First-principles data

r2SCAN+rVV10 gives Kr [Im-3m] an energy relative to the face-centred cubic (fcc) structure of 7.67 meV/atom.

DFT-HSE06 predicts that Mg₄Ge₃Se₅Te₂ [R3m] (-3% biaxial strain parallel to (0001)) has a lattice strain Δd/d_0 of the (0001) planes of 2.204 %.

DFT-r2SCAN predicts that Ca₂Ga₂O₅ [Ima2] (-2% biaxial strain parallel to (001)) has a calculated min. direct gap of 3.256 eV.

CHGNet 0.3.0 (machine-learned potential) predicts that SrIrPb [P4/nmm] (at 4 GPa) has a V/N of 25.3 Å3/atom.

PET-OMAD-S (machine-learned potential) gives Pb₄SnSe₂Te₃ [R3m] a ΔH_f of -0.41 eV per atom.

MS-PBEl predicts that HfPdNiAl [F-43m] (on the lattice of HfPdAuAl) has a net magnetization of 0.00 μB per atom.

LC-ωPBE gives C2Cl4N3P [Cmcm] a calculated bandgap of 10.95 eV.

HISS+SOC predicts that Sr₃Sb₂O₄Te₂ [R3̄m] has a calculated min. direct gap of 2.068 eV.

In the lab, C4H8N10O8 (P-1) shows a = 5.769, b = 7.321, c = 8.406 Å (single crystal, 296 K, single-crystal X-ray diffraction, on the paper's own axes). r2SCAN+D3(BJ) gives C₄H₈N₁₀O₈ [P1̄] (-3% biaxial strain parallel to (001)) a unit-cell edge length a of 5.591 Å, a cell parameter along the b axis of 7.079 Å, a unit-cell edge length c of 8.585 Å, a crystallographic density D_x of 1.945 g/cm³, an average nearest-neighbour interatomic distance of 1.196 Å and a minimum first-shell distance around H of 1.021 Å.

DFT-r2SCAN gives Cu₄Zn₃ [Immm] a V/N of 12.3 Å3/atom.

HSE06+BSE predicts that BN [F-43m] (+1.2% shear strain between [110] and [001]) has a 50th-percentile optical transition energy of 11.39 eV.

LAK predicts that CoNi₂Si₃ [P4/mmm] (remark: doubtful: it includes the strain energy of another functional's geometry) has a ΔH_f of -0.10 eV per atom.

DFT-r2SCAN gives IrAgNi2Al4 [I4mm] a crystallographic density D_x of 8.182 g/cm³, an average nearest-neighbour interatomic distance of 2.533 Å, a unit-cell edge length a of 4.151 Å, a unit-cell edge length c of 12.38 Å and a mean Ag-site bond distance (CN = 14) of 2.794 Å.

HISS gives C₄H₈N₂S₂ [C2/c] (at 4 GPa) (remark: doubtful) a harmonic mean of the directional hole effective masses of 2.863 m_e.

LDA (VWN) gives TiS₂ [C2/m] a calculated min. direct gap of 0.415 eV.

mBJ predicts that HfGeN₂O [Cc] (remark: doubtful) has an average electron effective mass of 2.23 m_e.

DFT-r2SCAN gives TaCrW2C3 [R3m] (at 12 GPa) a relative volume variation of -3.385 %.

r2SCAN+rVV10 gives GeSiC [P3̄m1] (-2.4% biaxial strain parallel to (0001)) a V/N of 14.1 Å3/atom.

DFT-r2SCAN gives Ga₃Al₂N₄P [R3m] (uniaxially strained by +1.2% along [0001]) a unit-cell edge length a of 3.252 Å, a unit-cell edge length c of 41.24 Å, a crystallographic density D_x of 4.617 g/cm³, an average nearest-neighbour interatomic distance of 1.967 Å, a minimum first-shell distance around Ga of 1.952 Å and a maximum distance from Ga to its first-shell neighbors of 1.989 Å.

DFT-HSE06 gives PtTiGeSi [P4mm] (remark: doubtful: it includes the strain energy of another functional's geometry) a ΔH_f of -0.48 eV per atom.

DFT-r2SCAN predicts that Mo4SiC2P [P-6m2] (remark: doubtful: two programs disagree under PBEsol) has an extinction coefficient k at 589 nm of 3.856.

DFT-HSE06 gives MgAg₅ [P6̄2m] a density of electronic states g(E) within roughly 0.2 eV on either side of the Fermi level of 0.234 states/eV per atom.

r2SCAN+rVV10 predicts that Ge₂TiCl₇F [Cm] (remark: doubtful) has an average electron effective mass of 1.82 m_e.

LAK predicts that Pb₅S₂SeTe₂ [I4mm] has a calculated min. direct gap of 1.226 eV.

DFT (LDA) predicts that PtZr₂Se₃Te₂S [Cm] (remark: doubtful: it includes the strain energy of another functional's geometry) has a ΔH_f of -0.89 eV per atom.

PET-OMat-S (machine-learned potential) gives VIr₄Fe₃ [I4/mmm] (remark: not the ground state; doubtful: it relaxed to a cell whose proportions differ from the given one's by over 8%) a modulus of rigidity (Hill average) of 130.6 GPa, a Hill-averaged Young's modulus of 306.4 GPa, an elastic stiffness constant C11 of 265.2 GPa, an elastic stiffness constant C12 of 73.01 GPa, an elastic stiffness constant C13 of 111.5 GPa and an elastic stiffness constant C33 of 290.7 GPa.

PET-MAD-S 1.6 (machine-learned potential) predicts that Cu₂ZnBr₂I₂ [P1] has a V/N of 28.2 Å3/atom.

PET-OMat-S (machine-learned potential) gives FeAg₂CuO₄ [P2/m] ([010], [001] shear strain component = +6.75%) (remark: doubtful: it relaxed to a cell whose proportions differ from the given one's by over 8%) an E(ε) − E(0) of 3.343 meV/atom and a shear stress component of 1.328 GPa.

DFT-r2SCAN gives Zn4NiAuGa2 [P4/mmm] (on the lattice of Zn4NiCuGa2) an average nearest-neighbour interatomic distance of 2.491 Å and a mean Au-site bond distance (CN = 10) of 2.654 Å.

HSE06+D3 gives TiSn₃SSe₇ [P3m1] (+1.5% biaxial strain parallel to (0001)) a lattice strain Δd/d_0 of the (0001) planes of -1.058 %.

DFT-HSE06 predicts that Pb2LiCuS2F2 [P-4m2] (-1.2% biaxial strain in the (001) plane) has a unit-cell edge length a of 3.925 Å, a unit-cell edge length c of 8.925 Å, a crystallographic density D_x of 7.087 g/cm³, an average nearest-neighbour interatomic distance of 2.463 Å, a minimum first-shell distance around F of 2.514 Å and a maximum distance from F to its first-shell neighbors of 2.776 Å.

DFT-r2SCAN gives K₃SiH₇ [P4/mbm] a ΔH_f of -0.25 eV per atom.